First-principles data

Within EAM (force field), Mo₂W (space group Fmmm, #69) (under biaxial strain of +1% in the (100) plane) is found to have a volume per atom of 16.0 A^3/atom. Within DFT-PBE, TaNbO5 (space group C2/m) (-2% uniaxial strain along [010]) is found to have a volume per atom of 13.9 A^3/atom. O₆Pb₂TiZr (space group R3m, #160) was studied in DFT-PBE, where its volume per atom equals 13.8 A^3/atom. GaLaO₄Sr (space group I4mm, #107) (under biaxial strain of +1.5% in the (110) plane) was studied in PBE+D3, where its volume per atom equals 13.7 A^3/atom. Al₃GaS₆ (space group R3, #146) was studied in DFT-PBEsol, where its volume per atom equals 17.4 A^3/atom. Within MACE-MPA-0 (machine-learned potential), Cu2ZnSnS4 (space group I-4) (+1.6% biaxial strain in the (001) plane) is found to have a volume per atom of 20.6 A^3/atom. When unstrained Cu2ZnSnS4 (I-4) is measured, the volume is 20.02 Å³/atom (293 K, diffraction). Within non-SCC DFTB (tight binding), α-cristobalite O₂Si (uniaxial strain ε = -1% along [110]) is found to have a volume per atom of 13.4 A^3/atom. When unstrained O2Si (P41212) is measured, the volume is 14.27 Å³/atom (296 K, diffraction). Within MACE-MPA-0 (machine-learned potential), As₄Ga₃In₃N₂ (space group Pm, #6) is found to have a volume per atom of 21.4 A^3/atom. MgS (space group P6₃mc, #186) (under biaxial strain of -2.25% in the (112̄0) plane) was studied in r2SCAN+D3(BJ)-ATM, where its volume per atom equals 22.0 A^3/atom. When unstrained MgS (Fm-3m) is measured, the volume is 17.61 Å³/atom (diffraction). O₃ZnZr (space group R3c, #161) was studied in PBE+U, where its volume per atom equals 11.8 A^3/atom. Within PET-OMAD-S (machine-learned potential), HfO₅W (space group Cm, #8) (under biaxial strain of -0.5% in the (100) plane) is found to have a volume per atom of 14.0 A^3/atom. Within DFT-r2SCAN, Hf₃N₆Nb₂Ti (space group P3̄m1, #164) (under biaxial strain of +0.75% in the (0001) plane) is found to have a volume per atom of 11.1 A^3/atom. CrF₃ (space group R3̄c, #167) was studied in CHGNet 0.3.0 (machine-learned potential), where its volume per atom equals 12.6 A^3/atom. MnPtSr (space group Imma, #74) was studied in SevenNet-0 (machine-learned potential) (remark: not the ground state), where its volume per atom equals 21.3 A^3/atom. Al₂CaGa₂ (space group C2/m, #12) was studied in DFT-PBE, where its volume per atom equals 21.1 A^3/atom. In the lab, Al2CaGa2 (I4/mmm) shows a volume of 20.16 Å³/atom (diffraction). Within PET-OMat-S (machine-learned potential), CuRuIrNi (space group F-43m) is found to have a volume per atom of 13.1 A^3/atom. GeMg₂O₆Ti (space group R3, #146) (at p = 10 GPa) was studied in DFT-PBEsol, where its volume per atom equals 9.5 A^3/atom. MoNbSe₄ (space group Pmma, #51) (at p = 2 GPa) was studied in rVV10, where its volume per atom equals 21.2 A^3/atom. Within DFT (LDA), cubic SrSnO3 (space group Pm-3m) is found to have a volume per atom of 12.9 A^3/atom. As measured, SrSnO3 (Pnma) has a volume of 13.07 Å³/atom (diffraction). Within DFT-PBEsol, O₈RuTiW₂ (space group P2/m, #10) (under biaxial strain of +1% in the (001) plane) is found to have a volume per atom of 10.8 A^3/atom. O₆SnSr₂Ti (space group P4/mmm, #123) (initialized in the P4/mmm phase) was studied in DFT-PBEsol, where its volume per atom equals 12.6 A^3/atom. Within DFT (LDA), ScGaAl2N4 (space group Pm) (+1.6% biaxial strain in the (001) plane) is found to have a volume per atom of 11.6 A^3/atom. AlNbO₂Se₂ (space group Cmmm, #65) was studied in PET-OMat-S (machine-learned potential), where its volume per atom equals 15.9 A^3/atom. Within MACE-MPA-0 (machine-learned potential), Bi3Sb (space group Pm) (+0.75% uniaxial strain along [001]) is found to have a volume per atom of 36.1 A^3/atom. pseudocubic CdIn₂Se₄ (under biaxial strain of +0.5% in the (001) plane) was studied in DFT-PBEsol, where its volume per atom equals 28.4 A^3/atom. AuO₂Sb (space group R3̄m, #166) was studied in DFT-PBE, where its volume per atom equals 23.1 A^3/atom. Within DFT-PBEsol, Hg₂Mg₂SeTe₃ (space group Fmm2, #42) is found to have a volume per atom of 32.2 A^3/atom. PbSeSnTe (space group P4/mmm, #123) (under biaxial strain of +3.6% in the (001) plane) was studied in PET-OMat-S (machine-learned potential), where its volume per atom equals 33.9 A^3/atom. Within PBE+D3(BJ), Na₂Sb₂Se₃Te (space group Pm, #6) (under biaxial strain of -1% in the (001) plane) is found to have a volume per atom of 26.5 A^3/atom. Within SevenNet-l3i5 (machine-learned potential), HfO₄Sn (space group P2₁/c, #14) (uniaxial strain ε = +1% along [001]) is found to have a volume per atom of 12.7 A^3/atom. Within DFT (LDA), trigonal Se (space group P3121) (remark: doubtful: it relaxed to a cell whose proportions differ from the given one's by over 8%) is found to have a volume per atom of 22.9 A^3/atom. Experiment gives Se (P3121) a volume of 27.10 Å³/atom (diffraction). Within GFN1-xTB (tight binding), In4BP5 (space group Cm) (+1% biaxial strain in the (001) plane) is found to have a volume per atom of 23.4 A^3/atom.